First-principles data

PET-OMat-S (machine-learned potential) gives tetragonal MgPdAu6 in #139 an elastic constant C44 of 24.16 GPa, a Poisson's ratio (Hill average) of 0.416, a longitudinal speed of sound in a polycrystal of 3.131 km/s, a transverse speed of sound in a polycrystal of 1.189 km/s and an elastic Debye temperature of 154.7 K.
PET-MAD-S 1.6 (machine-learned potential) predicts that tetragonal Ag2Cu2TiS4 in #121 has a bulk modulus of 62 GPa.
HSE06 hybrid DFT predicts that Ti5Mo in Cmmm has a formation energy of 0.0 eV per atom.
r2SCAN meta-GGA gives RbHS in Cmcm (at 4.5 GPa) a volume of 20 Å³ per atom.
HSE06 hybrid DFT predicts that PbCdTe2 in Pmc21 has a computed smallest direct gap of 2.141 eV.
PET-OMat-S (machine-learned potential) gives cubic MnIn4 in #229 a formation energy of 0.0 eV per atom.
In experiments on unstrained BaAl2O4 (P6322), the volume is 14.82 Å³/atom (diffraction). r2SCAN meta-GGA gives BaAl2O4 in P6322 (+1.5% uniaxial strain along [1-100]) a volume of 15 Å³ per atom.
In the lab, unstrained BeO (P63mc) shows a band gap of 10.4 eV. WC predicts that wurtzite beryllium oxide in #186 (+2% biaxial strain in the (10-10) plane) has a computed band gap of 7.1 eV.
MACE-MPA-0 (machine-learned potential) gives ZrCoZn in Cmcm a lowest optical phonon at the zone centre (negative if imaginary) of 116.8 cm⁻¹.
GAM predicts that tetragonal NiPtAl2 in #123 (-1.6% uniaxial strain along [001]) has a volume of 13 Å³ per atom.
OFR2 predicts that SrRhGa in P4/nmm (+1.5% biaxial strain in the (001) plane, other dimensions held) has a density of states within about 0.2 eV of the Fermi level of 0.266 states/eV per atom, an energy relative to the unstrained cell of 3.180 meV/atom and a mean in-plane stress, positive in tension of 2.150 GPa.
r2SCAN+D4 predicts that Ga3BAs4 in R3m has a computed smallest direct gap of 0.280 eV.